formula, space group, case, functional, computed electronic band gap [eV], experiment
PbHg2F4, P4/nmm, -, DFT-r2SCAN, 2.31, -
Fe1 Nb1 Sb1, #186, -, DFT-r2SCAN, 0.10, Fe1 Nb1 Sb1 (F-43m): band gap 0.41 eV (room-temperature FTIR reflectance)
Ca2MgF6, Immm, -, r2SCAN+rVV10, 7.55, -
Br1 Cl1 Tl2, #166, -, DFT-HSE06, 2.83, -
H1 La1 Te1, #187, -, DFT-HSE06, 2.46, -
Rb1 S2 Y1, #160, -, DFT-HSE06, 3.44, "Rb1 S2 Y1 (R-3m): band gap 4.04 eV (doped, band edge in photoluminescence excitation)"
Cu3 S3 Sb1, #161, -, DFT-HSE06, 1.90, Cu3 S3 Sb1 (phase not stated): band gap 1.83 eV (approximate value)
HeK4ZnAs2, R-3m, -, DFT-HSE06, 1.74, -
La1 Pt1, #63, spin-restricted, DFT-r2SCAN, 0.00, "La1 Pt1 (Cmcm): band gap 0 eV (a metal, no gap)"
Ir1 Lu1 Se3, #62, -, DFT-HSE06, 0.94, -
orthorhombic Cu2GeSe3, -, -, DFT-HSE06, 0.09, band gap 0.78 eV (direct)
Li1 Na1 S1, #129, -, DFT-PBE, 3.07, -
F4 Fe1 K1, #166, -, DFT-r2SCAN, 2.26, -
Ra2 S4 Si1, #62, -, r2SCANh, 4.26, -
Hg1 O2, #12, -, DFT-HSE06, 1.87, -
Al1 Cu1 S2, #156, -, DFT-r2SCAN, 1.45, "Al1 Cu1 S2 (I-42d): band gap 3.58 eV (single crystal, A exciton series limit, low temperature, exciton reflectivity)"